Calculated properties

Cl$_2$CrI [C2/m]
functional: r2SCAN+U+rVV10
cell volume per atom: 26.4 Å^3/atom

Pb$_{0.933}$Cr$_{0.067}$Te [Fm-3m], random-alloy phase
functional: r2SCAN+rVV10
cell volume per atom: 33.5 Å^3/atom

Br$_2$ClNY$_2$ [C2/m]
functional: r2SCAN+rVV10
cell volume per atom: 23.7 Å^3/atom

MnCoSi$_{0.75}$Ge$_{0.25}$ [Pnma], random-alloy phase
functional: r2SCAN meta-GGA
cell volume per atom: 12.2 Å^3/atom

BeCu$_2$S$_4$Si [I-42m]
functional: r2SCAN meta-GGA
cell volume per atom: 16.6 Å^3/atom

Co0.75Mg0.25CrO4 [Cmcm], random alloy
functional: r2SCAN+U
cell volume per atom: 11.9 Å^3/atom

Ca$_{0.25}$Sr$_{0.75}$SnO$_3$ [Pnma], random-alloy phase
functional: r2SCAN meta-GGA
cell volume per atom: 13.1 Å^3/atom

BiMnO3 [C2/c]
functional: r2SCAN meta-GGA
cell volume per atom: 12.2 Å^3/atom

Ta5NbC6 [C2/m]
functional: r2SCAN meta-GGA
cell volume per atom: 11.1 Å^3/atom

V0.25Cr0.75 [Im-3m], random alloy
functional: r2SCAN meta-GGA
cell volume per atom: 13.0 Å^3/atom

O$_4$SeTe [Cc]
functional: r2SCAN meta-GGA
cell volume per atom: 15.7 Å^3/atom
measured: O4SeTe (P1): volume 15.14 Å³/atom (diffraction)

Bi0.25Sb0.75O2 [C2/c], random alloy
functional: r2SCAN meta-GGA
cell volume per atom: 13.3 Å^3/atom

Bi$_2$Mg [P4/nmm]
functional: r2SCAN+rVV10
cell volume per atom: 30.6 Å^3/atom

CuSiO$_3$ (copper metasilicate) [Pmma]
functional: r2SCAN+rVV10
cell volume per atom: 11.2 Å^3/atom
measured: CuSiO3 (R-3): volume 15.50 Å³/atom (diffraction)

C15 Ir$_2$Sc
functional: r2SCAN meta-GGA
cell volume per atom: 16.6 Å^3/atom
measured: volume 16.53 Å³/atom (diffraction)

Co$_{1.5}$Ni$_{0.5}$MnSn [Fm-3m], random-alloy phase
functional: r2SCAN meta-GGA
cell volume per atom: 13.4 Å^3/atom

Sc$_{0.5}$Zr$_{0.5}$Ir$_3$B$_4$ [P6$_3$/m], random-alloy phase
functional: r2SCAN meta-GGA
cell volume per atom: 10.9 Å^3/atom

Ba$_2$InO$_6$Ru [P-3m1]
functional: r2SCAN meta-GGA
cell volume per atom: 14.4 Å^3/atom
measured: volume 14.34 Å³/atom (diffraction)

Nb$_5$Se$_8$Sr [C2/m]
functional: r2SCAN meta-GGA
cell volume per atom: 21.0 Å^3/atom

Ru0.75Fe0.25Al6 [Cmcm], random alloy
functional: r2SCAN meta-GGA
cell volume per atom: 15.3 Å^3/atom

In$_{0.745}$Sb$_{0.255}$P [F-43m], random-alloy phase
functional: r2SCAN+rVV10
remark: The cell didn't keep the structure that is given, since its atoms moved up to 1.5 Å from their sites, so its values are those of a distorted form
cell volume per atom: 25.7 Å^3/atom

C$_6$Ti$_5$V [C2/m]
functional: r2SCAN meta-GGA
cell volume per atom: 9.9 Å^3/atom

Cr$_2$Te$_4$V [C2/m]
functional: r2SCAN meta-GGA
cell volume per atom: 25.1 Å^3/atom

YV$_{0.25}$Mn$_{0.75}$O$_3$ [Pnma], random-alloy phase
functional: r2SCAN+U
cell volume per atom: 11.3 Å^3/atom

NiMn0.25Cu0.75F6 [R-3], random alloy
functional: r2SCAN+U
cell volume per atom: 11.3 Å^3/atom

BaTi8O16 [P-1]
functional: r2SCAN+U
cell volume per atom: 12.3 Å^3/atom

Gd$_2$MoO$_6$ [C2/c]
functional: r2SCAN meta-GGA
cell volume per atom: 13.2 Å^3/atom

Ta0.75Y0.25B2 [P6/mmm], random alloy
functional: r2SCAN meta-GGA
cell volume per atom: 9.7 Å^3/atom

Ir$_2$La$_2$O$_7$ [Fd-3m]
functional: r2SCAN meta-GGA
cell volume per atom: 13.1 Å^3/atom

BiSc$_2$Se [R-3m]
functional: r2SCAN meta-GGA
cell volume per atom: 23.6 Å^3/atom

NbO2 [C2/m]
functional: r2SCAN meta-GGA
cell volume per atom: 13.5 Å^3/atom
measured: NbO2 (I41/a): volume 11.72 Å³/atom (diffraction)

In$_2$Se$_5$ [Cc]
functional: r2SCAN+rVV10
cell volume per atom: 27.7 Å^3/atom